DFT results

revTPSS run on AuSrSi3 (No. 107) finished: longitudinal elastic wave velocity = 4.86 km/s, transverse sound velocity vt = 2.67 km/s, Debye temperature TD = 331 K [experiment: Debye temperature 410 K (polycrystal, calorimetric, low-temperature specific heat)]
BEEF-vdW run on Ni31Si12 (P321) finished: lattice constant a = 6.697 angstrom, c = 12.346 angstrom [experiment: a = 6.671, c = 12.288 Å (hexagonal, X-ray diffraction)]
revTPSS run on L21 GaVNi2 finished: lattice constant a = 5.723 angstrom [experiment: a = 5.806 Å (diffraction)]
BLYP run on Cs3Sb2Br9 (No. 164) finished: lattice constant a = 8.435 angstrom, c = 10.268 angstrom [experiment: a = 7.902, c = 9.712 Å (layered vacancy-ordered perovskite, 300 K, powder XRD)]